As measured, RbNbO3 (P-1) has a volume of 17.24 Å³/atom (diffraction).
Q: What does MACE-MPA-0 (machine-learned potential) give for cubic perovskite rubidium niobate?
A: The average volume per atom is 13.8 A^3/atom.

Q: What does PBE give for tetragonal MoTiC [#119]?
A: The a is 4.267 Å, the cell length c is 8.577 Å, the density is 6.628 g/cm3, the average nearest-neighbor distance is 2.047 Å, the shortest bond length from Mo to its first coordination sphere is 2.002 Å and the d_max from Mo to its first coordination shell is 2.138 Å.

Q: What does MACE-MPA-0 (machine-learned potential) give for tetragonal SnCdCu2O4 [#99]?
A: The average volume per atom is 15.4 A^3/atom.

Q: What does LAK give for orthorhombic MnPt2Fe [#47]?
A: The total magnetic moment per atom is 0.00 μB/atom.

Q: What does PET-OMAD-S+D3(BJ) (machine-learned potential) give for trigonal Ga3InTeSe3 [#156]?
A: The lowest optical phonon frequency at Γ (imaginary shown as negative) is 22.33 cm⁻¹.

Task: estimate the LAK result for trigonal Rh3Si2 [#164] (+2% isotropic strain within the (0001) plane).
Answer: DOS near EF (about ±0.2 eV) 0.241 states/eV per atom, energy difference ΔE with respect to the unstrained lattice 10.19 meV atom⁻¹ and mean biaxial stress (tension positive) 5.781 GPa

Q: What does PBE+D3(BJ) give for monoclinic AlB5N3As3 [#5]?
A: The directional harmonic mean hole mass ⟨1/mh*⟩⁻¹ is 0.469 mₑ.

Q: What does vdW-DF-C09 give for trigonal GaAlCu2O4 [#162] (remark: doubtful: it includes the strain energy of another functional's geometry)?
A: The enthalpy of formation is -1.84 eV per atom.

When ThTi2O6 (brannerite, C2/m) is measured, the formation enthalpy is -3095 kJ/mol (drop solution calorimetry).
Task: estimate the r2SCAN result for monoclinic thorium titanate (ThTi2O6) [#15].
Answer: enthalpy of formation -3.62 eV per atom

Task: estimate the SevenNet-l3i5 (machine-learned potential) result for AlB2-type NbB2 [P6/mmm] (-1% uniaxial strain along [0001]).
Answer: lowest optical phonon frequency at Γ (imaginary shown as negative) 354.8 cm⁻¹

Task: estimate the r2SCAN result for rhombohedral GaYN2 [#166].
Answer: average volume per atom 12.0 A^3/atom

Q: What does PBE give for tetragonal NbRuSr2O6 [#87] (+1.5% (001) biaxial strain, out-of-plane dimension fixed)?
A: The total magnetic moment per atom is 0.08 μB/atom.

As measured, InP (F-43m) has a bulk modulus of 73 GPa.
Task: estimate the SevenNet-l3i5 (machine-learned potential) result for indium(III) phosphide (InP).
Answer: bulk modulus B 65 GPa

Task: estimate the PBEsol result for orthorhombic NiCoFe [#44] (uniaxial [010] strain of -1%).
Answer: d_max from Fe to its first coordination shell 2.497 Å and mean transverse strain ε_trans 0.405 %

Experimentally, unstrained Nb5N6 (P63/mcm) has a volume of 11.02 Å³/atom (diffraction).
Q: What does PET-MAD-S 1.6 (machine-learned potential) give for hexagonal Nb5N6 [#193] (-1.5% isotropic strain within the (10-10) plane)?
A: The average volume per atom is 10.9 A^3/atom.

When TiO2 (C2/m) is measured, the band gap is 3.0 eV (TiO2 (B), n-type).
Task: estimate the PBEsol0 result for titania(B) [#12].
Answer: calculated band gap 5.11 eV